Computed values

1. trigonal calcium cadmium arsenide (CaCd2As2) [P-3m1, trigonal]: PET-OMAD-S (machine-learned potential) (remark: without LO-TO splitting) maximum zone-center phonon frequency (no LO-TO splitting) 188 1/cm
2. tetragonal zirconium nickel silicide (ZrNi2Si2) [I4/mmm, tetragonal]: DFT-PBEsol (remark: without LO-TO splitting) maximum zone-center phonon frequency (no LO-TO splitting) 501 1/cm
3. tetragonal cadmium tin telluride (Cd3SnTe4) [P4/mmm, tetragonal]: PET-OMAD-S (machine-learned potential) (remark: without LO-TO splitting) maximum zone-center phonon frequency (no LO-TO splitting) 127 1/cm
4. tetragonal In2BPAs2 [I-4m2, tetragonal]: DFT-PBEsol (remark: without LO-TO splitting) maximum zone-center phonon frequency (no LO-TO splitting) 536 1/cm
5. rhombohedral cadmium chloride (CdCl2) [R-3m, rhombohedral], +2.4% strain along the [11-20] axis, no transverse cell relaxation: PBE+D3(BJ) (remark: without LO-TO splitting) maximum zone-center phonon frequency (no LO-TO splitting) 219 1/cm
6. rock-salt RbH [Fm-3m]: PET-OMAD-S (machine-learned potential) (remark: without LO-TO splitting) maximum zone-center phonon frequency (no LO-TO splitting) 405 1/cm
7. rock salt HfC: DFT-PBE (remark: without LO-TO splitting) maximum zone-center phonon frequency (no LO-TO splitting) 427 1/cm
8. hcp Hf, [1-100]–[11-20] shear strain: +6.75%: DFT-r2SCAN (remark: without LO-TO splitting) maximum zone-center phonon frequency (no LO-TO splitting) 91 1/cm
9. alpha-Ti: SevenNet-l3i5 (machine-learned potential) (remark: without LO-TO splitting) maximum zone-center phonon frequency (no LO-TO splitting) 111 1/cm
10. clausthalite (PbSe), at 6 GPa: DFT-PBE (remark: without LO-TO splitting) maximum zone-center phonon frequency (no LO-TO splitting) 79 1/cm [observed: PbSe (Fm-3m) at ambient pressure: zone-centre TO phonon = 44 cm⁻¹ (300 K)]
11. rhombohedral InBP2 [R-3m, rhombohedral]: DFT-r2SCAN (remark: without LO-TO splitting) maximum zone-center phonon frequency (no LO-TO splitting) 404 1/cm
12. trigonal scandium indium gallium nitride (ScInGaN3) [P3m1, trigonal]: DFT-PBEsol (remark: without LO-TO splitting) maximum zone-center phonon frequency (no LO-TO splitting) 617 1/cm
13. zinc blende CdTe, +1% biaxial strain parallel to (001): PET-OMAD-S (machine-learned potential) (remark: without LO-TO splitting) maximum zone-center phonon frequency (no LO-TO splitting) 143 1/cm [observed: unstrained CdTe (F-43m): highest zone-centre phonon = 141 cm⁻¹ (Raman scattering)]
14. L10 PtZn [P4/mmm, tetragonal], at 7.5 GPa: DFT-PBEsol (remark: without LO-TO splitting) maximum zone-center phonon frequency (no LO-TO splitting) 225 1/cm
15. rhombohedral TiSiC2 [R3m, rhombohedral]: MACE-MPA-0 (machine-learned potential) (remark: without LO-TO splitting) maximum zone-center phonon frequency (no LO-TO splitting) 615 1/cm
16. fluorite CdF2: DFT-PBEsol (remark: without LO-TO splitting) maximum zone-center phonon frequency (no LO-TO splitting) 304 1/cm [observed: highest zone-centre phonon = 315 cm⁻¹ (300 K, Raman scattering)]